monoclinic NiFe5Li6O12 [#12] was studied in PBE+U, where its lattice parameter a equals 5.108 Å, its lattice parameter b equals 8.848 Å, its lattice parameter c equals 10.15 Å and its interaxial angle β in the conventional cell equals 99.50 degrees.
monoclinic Ni2Pt3Co [#12] (-0.75% biaxial strain parallel to (001)) was studied in DFT (PBEsol), where its lattice parameter a equals 8.487 Å, its lattice parameter b equals 2.654 Å, its lattice parameter c equals 7.526 Å, its volumetric mass density equals 16.32 g/cm3, its nearest-neighbor distance averaged over all atoms equals 2.583 Å and its distance from platinum to the closest atom in its first coordination shell equals 2.575 Å.
Within DFT-LDA, tetragonal MnTiCa2O6 [#123] (at 12 GPa) (remark: not the ground state) is found to have a lattice parameter a of 3.691 Å, a lattice parameter c of 7.329 Å, a volumetric mass density of 4.639 g/cm3, a nearest-neighbor distance averaged over all atoms of 1.971 Å, a distance from oxygen to the closest atom in its first coordination shell of 1.786 Å and a maximum first-shell bond length around oxygen of 1.878 Å.
Within DFT (PBE), cubic barium chloride is found to have a lattice parameter a of 7.371 Å, a volumetric mass density of 3.453 g/cm3, a nearest-neighbor distance averaged over all atoms of 3.192 Å, a distance from chlorine to the closest atom in its first coordination shell of 3.192 Å and a maximum first-shell bond length around chlorine of 3.192 Å. When it is measured, a = 7.311 Å (fluorite). When BaCl2 (Pnma) is measured, the density is 3.9 g/cm³ (given as relative density).
Sn3PtSe8 [P-3m1] (+1% biaxial strain in the (0001) plane) was studied in rev-vdW-DF2, where its lattice parameter a equals 3.886 Å, its lattice parameter c equals 22.77 Å, its volumetric mass density equals 6.596 g/cm3, its nearest-neighbor distance averaged over all atoms equals 2.706 Å, its distance from selenium to the closest atom in its first coordination shell equals 2.561 Å and its maximum first-shell bond length around selenium equals 2.760 Å.
Within PBE+U, monoclinic V6Li3O16 [#6] is found to have a lattice parameter a of 6.795 Å, a lattice parameter b of 3.666 Å, a lattice parameter c of 12.03 Å and an interaxial angle β in the conventional cell of 104.8 degrees.
tetragonal Hf2BiKO6 [#123] was studied in r2SCAN meta-GGA, where its lattice parameter a equals 4.085 Å, its lattice parameter c equals 8.183 Å, its volumetric mass density equals 8.525 g/cm3 and its nearest-neighbor distance averaged over all atoms equals 2.201 Å.
Within DFT (PBEsol), monoclinic MnIr [#12] (+1.5% biaxial strain parallel to (001)) is found to have a lattice parameter a of 4.682 Å, a lattice parameter b of 2.723 Å, a lattice parameter c of 4.461 Å, a volumetric mass density of 15.40 g/cm3, a nearest-neighbor distance averaged over all atoms of 2.608 Å and a distance from iridium to the closest atom in its first coordination shell of 2.608 Å.
Within DFT-LDA, monoclinic Ti2ZrPb3O9 [#8] is found to have a lattice parameter a of 9.913 Å, a lattice parameter b of 5.567 Å, a lattice parameter c of 6.896 Å, a volumetric mass density of 8.315 g/cm3, a nearest-neighbor distance averaged over all atoms of 2.002 Å and an interaxial angle β in the conventional cell of 91.56 degrees.
Within r2SCAN meta-GGA, orthorhombic ordered Si1.5Ge0.5C [#44] (-1% biaxial strain parallel to (001)) is found to have a lattice parameter a of 3.206 Å, a lattice parameter b of 10.02 Å, a lattice parameter c of 4.841 Å, a volumetric mass density of 3.864 g/cm3, a nearest-neighbor distance averaged over all atoms of 1.980 Å and a distance from silicon to the closest atom in its first coordination shell of 1.913 Å.
Within rev-vdW-DF2, trigonal MoWSeTe3 [#164] is found to have a lattice parameter a of 3.477 Å, a lattice parameter c of 27.69 Å, a volumetric mass density of 8.494 g/cm3 and a nearest-neighbor distance averaged over all atoms of 2.675 Å.
Within DFT (PBEsol), ScIn2GaO6 [R3] is found to have a lattice parameter a of 5.341 Å, a lattice parameter c of 14.15 Å, a volumetric mass density of 6.274 g/cm3 and a nearest-neighbor distance averaged over all atoms of 2.041 Å.
Ba2ZrTiO6 [P4/mmm] (+1.2% uniaxial strain along [110]) was studied in DFT (PBE), where its lattice parameter a equals 4.167 Å, its lattice parameter c equals 8.201 Å, its volumetric mass density equals 5.945 g/cm3, its nearest-neighbor distance averaged over all atoms equals 2.200 Å, its distance from oxygen to the closest atom in its first coordination shell equals 1.954 Å and its maximum first-shell bond length around oxygen equals 2.147 Å.
rock-salt hafnium mononitride was studied in DFT (PBE), where its lattice parameter a equals 4.535 Å, its volumetric mass density equals 13.71 g/cm3, its nearest-neighbor distance averaged over all atoms equals 2.267 Å, its distance from nitrogen to the closest atom in its first coordination shell equals 2.267 Å and its maximum first-shell bond length around nitrogen equals 2.267 Å. As measured, it has a = 4.518 Å (fcc) and a density of 13.84 g/cm³.
Within DFT (PBE), tetragonal ReK2F4Cl2 [#123] (at 6 GPa) is found to have a lattice parameter a of 4.147 Å, a lattice parameter c of 9.141 Å, a volumetric mass density of 4.345 g/cm3, a nearest-neighbor distance averaged over all atoms of 2.414 Å, a distance from chlorine to the closest atom in its first coordination shell of 2.932 Å and a maximum first-shell bond length around chlorine of 2.945 Å.
monoclinic Co7PtGe7Si [#8] (-3% biaxial strain parallel to (010)) was studied in DFT (PBEsol), where its lattice parameter a equals 11.70 Å, its lattice parameter b equals 6.797 Å, its lattice parameter c equals 5.177 Å, its volumetric mass density equals 9.228 g/cm3, its nearest-neighbor distance averaged over all atoms equals 2.314 Å and its distance from cobalt to the closest atom in its first coordination shell equals 2.279 Å.
Within DFT (PBE), MnVP2 [P-3m1] is found to have a lattice parameter a of 3.191 Å, a lattice parameter c of 5.906 Å, a volumetric mass density of 5.352 g/cm3 and a nearest-neighbor distance averaged over all atoms of 2.342 Å.
Within DFT (PBEsol), Hf3ZrO8 [I-42m] (+3% uniaxial strain along [001]) is found to have a lattice parameter a of 5.035 Å, a lattice parameter c of 10.60 Å, a volumetric mass density of 9.325 g/cm3, a nearest-neighbor distance averaged over all atoms of 2.058 Å, a distance from oxygen to the closest atom in its first coordination shell of 2.051 Å and a maximum first-shell bond length around oxygen of 2.652 Å.
Ta2O5 [Cmmm] (-1% biaxial strain in the (100) plane) was studied in DFT (PBEsol), where its lattice parameter a equals 3.872 Å, its lattice parameter b equals 12.89 Å, its lattice parameter c equals 3.827 Å, its volumetric mass density equals 7.684 g/cm3, its nearest-neighbor distance averaged over all atoms equals 1.929 Å and its distance from tantalum to the closest atom in its first coordination shell equals 1.897 Å. When unstrained Ta2O5 (phase not stated) is measured, the density is 8.2 g/cm³ (printed as specific gravity).
cubic AuMn [#221] was studied in DFT (PBEsol), where its lattice parameter a equals 3.137 Å, its volumetric mass density equals 13.55 g/cm3 and its nearest-neighbor distance averaged over all atoms equals 2.717 Å. In experiments on AuMn (Pm-3m), a = 3.255 Å (β, CsCl type).
Within r2SCAN meta-GGA, orthorhombic Cd2Mg2SSeTe2 [#25] (-1% biaxial strain parallel to (001)) is found to have a lattice parameter a of 4.352 Å, a lattice parameter b of 8.750 Å, a lattice parameter c of 6.224 Å, a volumetric mass density of 4.482 g/cm3, a nearest-neighbor distance averaged over all atoms of 2.606 Å and a distance from magnesium to the closest atom in its first coordination shell of 2.495 Å.
Within DFT (PBEsol), InAl2F9 [P4/mmm] (at 1.5 GPa) is found to have a lattice parameter a of 3.830 Å, a lattice parameter c of 11.27 Å, a volumetric mass density of 3.412 g/cm3, a nearest-neighbor distance averaged over all atoms of 1.854 Å, a distance from aluminum to the closest atom in its first coordination shell of 1.768 Å and a maximum first-shell bond length around aluminum of 1.915 Å.
monoclinic Al2GaN3 [#8] was studied in DFT (PBE), where its lattice parameter a equals 11.58 Å, its lattice parameter b equals 3.157 Å, its lattice parameter c equals 7.477 Å, its volumetric mass density equals 4.166 g/cm3, its nearest-neighbor distance averaged over all atoms equals 1.913 Å and its interaxial angle β in the conventional cell equals 104.9 degrees.
rhombohedral Tl3AsS3 [#160] was studied in DFT (PBEsol), where its lattice parameter a equals 9.448 Å, its lattice parameter c equals 6.973 Å, its volumetric mass density equals 7.248 g/cm3, its nearest-neighbor distance averaged over all atoms equals 2.586 Å, its distance from thallium to the closest atom in its first coordination shell equals 3.006 Å and its maximum first-shell bond length around thallium equals 3.014 Å. When it is measured, a = 9.571, c = 6.989 Å (single crystal, single-crystal diffraction) and the density is 7.1 g/cm³ (ellisite, synthetic).